First-principles data

formula & symmetry & case & functional & remark & result & lab value \\
\hline
orthorhombic NbPt2Al3 (110) & #26 & 7.4 Å slab & PBE & - & work function φ 4.5 eV & - \\
trigonal TiTaNb2N4 & #156 & - & rev-vdW-DF2 & - & D(E) averaged from about 0.4 eV below to about 0.4 eV above EF 0.391 states/eV per atom & - \\
CsOs2O6 & I41/amd & neutral Cs vacancy, 36-atom cell, from the pure elements & PW91 & doubtful: it includes the strain energy of another functional's geometry & defect formation energy 3.4 eV & - \\
A15 Nb3Ge & Pm-3n & - & PBEsol & - & mean atomic volume 17 Å3/atom & volume 17.25 Å³/atom (diffraction) \\
trigonal ScCuS2 (11-20) & #156 & 5.6 Å slab & PBEsol & - & calculated band-gap energy 0.9 eV & bulk ScCuS2 (P3m1): band gap 2.05 eV (powder, diffuse reflection spectroscopy) \\
WC-type MoP & - & - & PBE & - & D(E) averaged from about 0.2 eV below to about 0.2 eV above EF 0.404 states/eV per atom; mean Fermi speed 6.046 10⁵ m/s & - \\
monoclinic ordered Sc0.6Al0.4N (100) & #12 & 3.5 Å slab & PBE & - & surface energy per unit area 2.0 J/m² & - \\
orthorhombic BaTa2O6 (100) & #55 & 12.2 Å slab & HSE06@PBE & - & ionization energy 7.0 eV & - \\
rhombohedral Cd2AsCl & #160 & - & PET-MAD-S 1.6 (machine-learned potential) & - & G_VRH 11.45 GPa; Young's modulus (Voigt–Reuss–Hill average) 30.90 GPa; C11 70.26 GPa; C12 41.46 GPa; C13 17.17 GPa; C33 39.61 GPa & - \\
SnGeSi & P3m1 & Al substituting for Ge (next to 3 Ge and 1 Si), 1 in 12 & r2SCAN & - & lattice constant a 4.167 Å; unit-cell parameter c 20.53 Å; doped-site bond distance d_avg, averaged over the 4 nearest neighbours 2.501 Å; change in average atomic volume -0.087 % & - \\
rhombohedral BiSbSeTe2 & #160 & two-dimensional crystal, 3-layer-thick film & r2SCAN+rVV10 & doubtful & ionization energy 4.3 eV & - \\
Ti7CrCN3 & C2 & - & PBEsol & - & D(E) averaged from about 0.4 eV below to about 0.4 eV above EF 0.542 states/eV per atom; mixing energy relative to Ti8CN3 and Cr8CN3 in the C222 structure 7.826 meV/atom & - \\
trigonal ordered InSe0.5S0.5 & #164 & two-dimensional crystal, 1 ML & HSE06@PBE & - & calculated band-gap energy 2.5 eV & - \\
cubic Ir3In & #221 & Zn-for-In substitution (Zn_In), 1 out of 8 & PBEsol & - & D(E) averaged from about 0.4 eV below to about 0.4 eV above EF 0.981 states/eV per atom & - \\
NiAs-type NiTe & - & neutral B interstitial defect (B_i), Te-rich chemical potentials, 32 atoms per supercell, biaxial ε∥ = +0.5% in (0001) & r2SCAN & - & defect formation energy 2.9 eV & - \\
orthorhombic ordered Ta0.5Nb0.5Sb (010) & #44 & 7.4 Å slab & PBEsol & - & surface energy per unit area 1.9 J/m² & - \\
PbSnS2 & Amm2 & sheet, 3 layers & r2SCAN+rVV10 & doubtful & conduction band minimum below the vacuum level 2.5 eV & - \\
tetragonal ordered Hf0.5Zr0.5C & #123 & - & PBE & - & D(E) averaged from about 0.4 eV below to about 0.4 eV above EF 0.152 states/eV per atom & - \\
orthorhombic Ti4Pt4Ge3Si & #38 & Sc-for-Ti substitution (Sc_Ti) (site 2 of 3), 1 out of 8 & PBEsol & doubtful & M_tot per cell 0.258 μ_B; maximum spin magnetic moment on a single atom 0.025 μ_B & - \\
ordered Zr0.75Ti0.25S2 & - & two-dimensional crystal & SCAN & - & conduction band minimum below the vacuum level 5.5 eV & - \\
orthorhombic Zn2Al3 (010) & #71 & 14.2 Å slab & PBE+D3 & - & surface energy per unit area 1.2 J/m² & - \\
Al2MgO4 spinel & #227 & - & LDA & - & formation energy per atom -3.4 eV per atom & formation enthalpy -3.4053 eV/atom (spinel) \\
orthorhombic InSc2N3 (010) & #71 & 9.1 Å slab & LDA & - & conduction band minimum below the vacuum level 3.4 eV & - \\
monoclinic ordered Sb2S1.5Se1.5 & #11 & - & PBE+D3(BJ) & - & formation energy per atom -0.3 eV per atom & - \\